How well do first-principles methods describe fluorite-type PrH2?

Volume
- calculated, PBE: 14.34 Å³/atom
- calculated, HSE06: 14.22 Å³/atom
- calculated, PBEsol: 13.83 Å³/atom
- calculated, r2SCANh: 14.32 Å³/atom
- calculated, r2SCAN+rVV10: 14.17 Å³/atom
- calculated, LDA: 13.59 Å³/atom
- calculated, SCAN: 14.21 Å³/atom
- calculated, HSEsol: 13.91 Å³/atom
- calculated, revTPSS: 14.11 Å³/atom
- calculated, r2SCAN+D3: 14.12 Å³/atom
- calculated, LAK: 14.83 Å³/atom
- calculated, r2SCAN+D4: 14.15 Å³/atom
- calculated, PBE0: 14.22 Å³/atom
- calculated, r2SCAN: 14.3 Å³/atom
- expt.: 13.80 Å³/atom (diffraction)
- expt.: 13.99 Å³/atom (diffraction)

Density
- calculated, r2SCAN: 5.53 g/cm³
- calculated, PBE: 5.52 g/cm³
- expt.: 5.65 g/cm³

Formation energy
- calculated, r2SCAN+D4: -0.767 eV/atom
- calculated, HSE06+D3: -0.755 eV/atom
- calculated, MACE-MPA-0 (a learned potential that was trained on PBE), at its own relaxed structure and not DFT's: -0.606 eV/atom
- calculated, HSE06: -0.713 eV/atom
- calculated, PBE: -0.608 eV/atom
- calculated, LDA: -0.748 eV/atom
- calculated, r2SCAN: -0.724 eV/atom
- calculated, PBE0: -0.727 eV/atom
- calculated, BLYP: -0.604 eV/atom
- calculated, revTPSS: -0.69 eV/atom
- calculated, vdW-DF3-opt2: -0.674 eV/atom
- calculated, optB88-vdW: -0.679 eV/atom
- calculated, PBEsol: -0.671 eV/atom
- calculated, revPBE: -0.537 eV/atom
- expt.: -208 kJ/mol, or -0.719 eV/atom (formation enthalpy)
- expt.: -207.9 kJ/mol, or -0.7184 eV/atom (formation enthalpy)